At the SCAN level, NiAs-type IrSn (P6₃/mmc) shows a density of states N(E) averaged over approximately EF ± 0.2 eV of 0.375 states/eV per atom and a mean Fermi velocity ⟨vF⟩ of 7.938 10⁵ m/s.
According to HSE06 hybrid DFT, a two-dimensional crystal of InSbSeTe₂ has a calculated band gap Eg of 0.96 eV.
According to vdW-DF-cx, strontium selenogallate (Cccm) (remark: doubtful) has an orientationally averaged effective hole mass (harmonic average) of 0.668 m_e.
According to DFT (PBE), 2H-CuO₂Sc (P6₃/mmc) (under an applied pressure of 3 GPa) has an electron effective mass m* of 1.07 m_e.
According to DFT (PBEsol), ordered Al₀.₅In₀.₅GaO₃ (P-3m1) ((0001)-plane biaxial strain: -1%) (remark: doubtful) has an orientationally averaged effective hole mass (harmonic average) of 1.617 m_e.
At the DFT (PBE) level, Cu₆MgO₄ (copper magnesium oxide) (P6₃mc) shows a cell volume per atom of 11.6 A^3/atom.
As measured, InS (Pnnm) has a volume of 23.29 Å³/atom (diffraction). According to DFT-LDA, indium monosulfide (P6₃/mmc) has a cell volume per atom of 25.2 A^3/atom.
In experiments on unstrained LiF (Fm-3m), the volume is 8.17 Å³/atom (diffraction). According to DFT-LDA, B1 lithium fluoride (-0.8% axial strain in the [001] direction) has a cell volume per atom of 7.4 A^3/atom.